First-principles data

At the r2SCAN level, GeS2 (space group I-42d) shows a volume per atom of 24.2 A^3/atom. Experimentally, it has a volume of 22.88 Å³/atom (diffraction).
According to Boltzmann equation in the hybrid HSE06, Co2BeO4 (space group P63mc) has a relative coherence contribution to the lattice thermal conductivity at room temperature (BTE, HSE06) of 0.66 %, a κ_L,max/κ_L,min at room temperature (HSE06, BTE) of 1.01, a smallest eigenvalue of the HSE06 κ_l tensor at room temperature of 57.6 W m-1 K-1, a mean ratio of phonon linewidth to phonon frequency at room temperature from the Boltzmann equation with HSE06 force constants of 0.26 % and a mean phonon thermal conductivity at room temperature from Boltzmann transport with the HSE06 hybrid functional of 57.81 W m-1 K-1.
According to r2SCAN, BeYSi (space group P63/mmc) has a bulk modulus K of 98 GPa.
At the r2SCAN level, the (102) face of γ′-AlCu3 shows an E_surf of 1.62 J/m2.